DFT results

## ZnIn2ZrN4 (space group I-4)
evGW@r²SCAN results
theoretical smallest direct gap: 3.032 eV

## Mg<sub>3</sub>ZnO<sub>4</sub> (space group Pm-3m), uniaxially strained by -4.5% along [111]
r²SCANh results
theoretical smallest direct gap: 5.134 eV

## SrGa<sub>2</sub>S<sub>4</sub> (space group I422)
DFT-PBEsol results
theoretical smallest direct gap: 2.781 eV

## NiO2F2 (space group P-1), +2.4% uniaxial strain along [010], other dimensions held
DFT-HSE06 results
theoretical smallest direct gap: 2.172 eV

## zinc-blende InP (space group F-43m), -0.75% biaxial strain in the (110) plane
CAM-B3LYP results
theoretical smallest direct gap: 3.791 eV
measured: unstrained InP (F-43m): band gap 1.35 eV (300 K)

## ScAlPAs (space group Cm)
evGW@r²SCAN results
theoretical smallest direct gap: 2.569 eV

## Zn<sub>2</sub>InGa<sub>3</sub>O<sub>8</sub> (space group R-3m)
DFT (LDA) results
theoretical smallest direct gap: 2.119 eV

## Bi3AsS3Te3 (space group Pm)
r²SCAN+D3(BJ)-ATM results
theoretical smallest direct gap: 0.627 eV

## Na5H3F2 (space group C2/m)
r²SCAN+SOC results
theoretical smallest direct gap: 5.382 eV

## Mg<sub>2</sub>Cd<sub>4</sub>SeTe<sub>5</sub> (space group P3m1)
revPBE0 results
theoretical smallest direct gap: 2.178 eV

## Mg4ZnCdS6 (space group C2/m), at 10 GPa
DFT (LDA) results
theoretical smallest direct gap: 1.605 eV

## CdGa<sub>2</sub>O<sub>4</sub> (space group P-42m)
PBEsol+D3 results
theoretical smallest direct gap: 1.354 eV
measured: CdGa2O4 (Fd-3m): band gap 3.5 eV (powder, diffuse reflectance)